{"formula": "Ni2Zn3Ge", "sg": "Fd-3m", "xc": "r2SCAN", "volume per atom [Å^3/atom]": 13.0}
{"formula": "antimony(III) oxyfluoride", "sg": "P2₁/c", "xc": "r2SCAN+D4", "volume per atom [Å^3/atom]": 16.8, "measured": "SbOF (Pnma): volume = 16.62 Å³/atom (diffraction)"}
{"formula": "Li₂Mg₄O₅", "sg": "P3̄m1", "xc": "HSE06", "volume per atom [Å^3/atom]": 8.9}
{"formula": "La4Yb", "sg": "R-3m", "xc": "LDA", "volume per atom [Å^3/atom]": 31.6}
{"formula": "Li₃PtSi", "sg": "P6₃/mmc", "xc": "r2SCAN", "volume per atom [Å^3/atom]": 15.1}
{"formula": "Mg₃Au₂Sn₃", "sg": "Imm2", "xc": "r2SCAN", "volume per atom [Å^3/atom]": 23.5}
{"formula": "Tl₃BaInI₆", "sg": "I4mm", "xc": "r2SCAN", "volume per atom [Å^3/atom]": 41.5}
{"formula": "Li₂SbO(BO₃)", "sg": "Cc", "xc": "r2SCAN", "volume per atom [Å^3/atom]": 13.9}